First-principles data

DD-RSH-CAM predicts that AlSiCN (P3m1) has a calculated E$_g$ (DD-RSH-CAM) of 4.98 eV.
DD-RSH-CAM predicts that SbSe$_2$ (C2/m) has a calculated E$_g$ (DD-RSH-CAM) of 0.86 eV.
DD-RSH-CAM gives BaZn(BO$_3$)F (P$\bar{6}$) a calculated E$_g$ (DD-RSH-CAM) of 7.78 eV. Measurements on it find an optical gap of 5.56 eV (UV cut-off).
DD-RSH-CAM gives InGa$_3$N$_4$ (P$\bar{4}$3m) a calculated E$_g$ (DD-RSH-CAM) of 2.41 eV. Experiment gives InGa3N4 (alloy, P63mc) a band gap of 2.55 eV (film, 105 nm, 295 K, optical transmission).
DD-RSH-CAM gives Ag$_3$PO$_4$ (P$\bar{4}$3n) a calculated E$_g$ (DD-RSH-CAM) of 3.15 eV.
DD-RSH-CAM predicts that rock-salt SrO (Fm-3m) has a calculated E$_g$ (DD-RSH-CAM) of 6.39 eV. In experiments on SrO (Fm-3m), the band gap is 6.1 eV (rocksalt, powder, O K-edge XES and XAS).
DD-RSH-CAM gives AlSb (F-43m) a calculated E$_g$ (DD-RSH-CAM) of 1.81 eV. In experiments on AlSb (F-43m), the band gap is 1.6 eV (zincblende, 0 K).
DD-RSH-CAM gives Ga3BN4 (Cm) a calculated E$_g$ (DD-RSH-CAM) of 4.07 eV.
DD-RSH-CAM gives AgAlO$_2$ (Pna2$_1$) a calculated E$_g$ (DD-RSH-CAM) of 3.90 eV. As measured, it has a band gap of 2.83 eV.
DD-RSH-CAM predicts that Cd$_3$BeS$_4$ (Pmn2$_1$) has a calculated E$_g$ (DD-RSH-CAM) of 3.34 eV.
DD-RSH-CAM predicts that Cu2InAlTe4 (I-4) has a calculated E$_g$ (DD-RSH-CAM) of 2.03 eV.
DD-RSH-CAM gives NaPF6 (Fm-3m) a calculated E$_g$ (DD-RSH-CAM) of 15.93 eV.